DFT results

r2SCAN predicts that GaRh$_{7}$Fe$_{6}$ [R$\bar{3}$, No. 148] has a bulk modulus of 214 GPa. r2SCAN+rVV10 gives BeCd$_{2}$Te$_{3}$ [Cc, No. 9] a bulk modulus of 48 GPa. r2SCAN+rVV10 predicts that ZrHgSiTe [P4/nmm] has a bulk modulus of 35 GPa. r2SCAN+rVV10 gives In$_{2}$Na$_{4}$Te$_{3}$ [R$\bar{3}$m, No. 166] a bulk modulus of 24 GPa. r2SCAN+U gives V$_{6}$In$_{4}$ZnPbO$_{24}$ [C2/m, No. 12] a bulk modulus of 84 GPa. r2SCAN gives Mo$_{3}$GaSe$_{3}$ [P$\bar{3}$, No. 147] a bulk modulus of 36 GPa. r2SCAN+rVV10 predicts that pyrite-type CdSe$_{2}$ has a bulk modulus of 60 GPa. r2SCAN gives CdHPO3 [R-3] a bulk modulus of 67 GPa. r2SCAN predicts that AlFe$_{5}$B$_{4}$ [Pmmm, No. 47] has a bulk modulus of 219 GPa. r2SCAN predicts that brookite TiO$_{2}$ [Pbca, No. 61] has a bulk modulus of 215 GPa. In experiments on TiO2 (P42/mnm), the bulk modulus is 213 GPa (Hill average of measured elastic constants). r2SCAN predicts that Zr$_{3}$Sc$_{2}$H$_{4}$S$_{2}$ [I4/mmm, No. 139] has a bulk modulus of 112 GPa. r2SCAN+rVV10 predicts that Fr2O [R-3m] has a bulk modulus of 15 GPa.